DFT results

According to r2SCAN meta-GGA, tetragonal Ti4NbMoNi2 (P4/mmm) has a volume of 14.9 Å³/atom. According to PET-OMAD-S (machine-learned potential), tetragonal Zr2Nb2Ta4SiGe3 (I4mm) has a volume of 17.4 Å³/atom. At the r2SCAN meta-GGA level, Ru3Ni3Ge2Si2 (Cm) (-1% biaxial strain in the (010) plane) shows a volume of 13.6 Å³/atom. According to SevenNet-l3i5 (machine-learned potential), Y2CoPt (P4/mmm) has a volume of 20.4 Å³/atom. According to DFT (PBEsol), tetragonal Nb5Ir4Pd (P4/mmm) (uniaxial [001] strain of -1%) has a volume of 15.5 Å³/atom. According to r2SCAN meta-GGA, rhombohedral HfZrTi2N4 (R3m) (under an applied pressure of 3 GPa) has a volume of 10.6 Å³/atom. At the HSE06 hybrid DFT level, CsAgC2 (P42/mmc) shows a volume of 31.4 Å³/atom. At the PET-OMat-S (machine-learned potential) level, tetragonal ZnMoF6 (P4/mmm) (P4/mmm-ordered, unlike-pair fraction 33%) shows a volume of 17.1 Å³/atom. At the DFT (PBEsol) level, orthorhombic Gd3In3Si (Imm2) shows a volume of 25.3 Å³/atom. At the PET-OMAD-S+D3(BJ) (machine-learned potential) level, orthorhombic Cs2SrTe2 (Ibam) shows a volume of 48.3 Å³/atom. At the HSE06 hybrid DFT level, tetragonal AlGaTe2 (P4/nmm) (-1% equibiaxial strain in (001)) shows a volume of 24.4 Å³/atom. According to r2SCAN meta-GGA, monoclinic BaP2O6 (C2/c) has a volume of 12.8 Å³/atom. When BaP2O6 (P212121) is measured, the volume is 14.08 Å³/atom (diffraction). According to PET-OMat-S (machine-learned potential), orthorhombic CdIrSn2 (Cmcm) has a volume of 21.6 Å³/atom. According to DFT (PBEsol), monoclinic CoPt3 (C2/m) (ferromagnetic alignment) has a volume of 14.1 Å³/atom. Experimentally, CoPt3 (Pm-3m) has a volume of 14.06 Å³/atom (diffraction). According to rev-vdW-DF2, Pb2SeTe (Pmn21) has a volume of 32.2 Å³/atom. According to GFN1-xTB (tight binding), Ga4NAs3 (Cm) (at 5 GPa) has a volume of 19.5 Å³/atom. According to DFT-LDA, rhombohedral Sc2CF2 (R-3m) has a volume of 12.3 Å³/atom. At the r2SCAN meta-GGA level, tetragonal Al4GaN4As (I-4m2) (uniaxial [001] strain of +1.5%) shows a volume of 12.5 Å³/atom. According to PET-MAD-S 1.6 (machine-learned potential), hexagonal SrAuAs (P-6m2) (under an applied pressure of 2 GPa) has a volume of 23.9 Å³/atom. According to r2SCAN meta-GGA, rhombohedral Ru3CuCo3 (R3m) (remark: doubtful) has a volume of 12.5 Å³/atom. According to r2SCAN meta-GGA, rhombohedral Hf5C4O (R-3m) has a volume of 12.4 Å³/atom. According to PET-OMat-S (machine-learned potential), Sc2TaFe (Imm2) has a volume of 18.4 Å³/atom. According to SevenNet-l3i5 (machine-learned potential), tetragonal LaO2 (P4_2/mnm) has a volume of 16.4 Å³/atom. At the DFT (PBEsol) level, trigonal Au3CuInBi (P3m1) shows a volume of 20.0 Å³/atom. At the r2SCAN meta-GGA level, monoclinic Hf2Ti2Si3 (C2/m) shows a volume of 16.6 Å³/atom. At the rVV10 level, triclinic C10H16N2O8Pd (P1) (under an applied pressure of 1.5 GPa) shows a volume of 8.1 Å³/atom. When C10H16N2O8Pd (P1) at ambient pressure is measured, the volume is 8.65 Å³/atom (200 K, diffraction). According to r2SCAN meta-GGA, orthorhombic InSb (Cmcm) has a volume of 28.8 Å³/atom. In experiments on InSb (F-43m), the volume is 33.98 Å³/atom (diffraction). At the HISS level, Cs2K2Mg4Sb3As (I4mm) shows a volume of 33.5 Å³/atom. According to r²SCAN+SOC, tetragonal Zr4W (I4/m) has a volume of 21.6 Å³/atom. According to r2SCAN meta-GGA, cubic CmPd3 (Pm-3m) (uniaxial [110] strain of +1.5%) has a volume of 17.8 Å³/atom. According to DFT (PBEsol), rhombohedral Cd5Se4Te (R3m) has a volume of 29.4 Å³/atom. At the DFT (PBEsol) level, cubic Ba2MnMoO6 (Fm-3m) shows a volume of 12.8 Å³/atom. Experimentally, it has a volume of 13.62 Å³/atom (diffraction).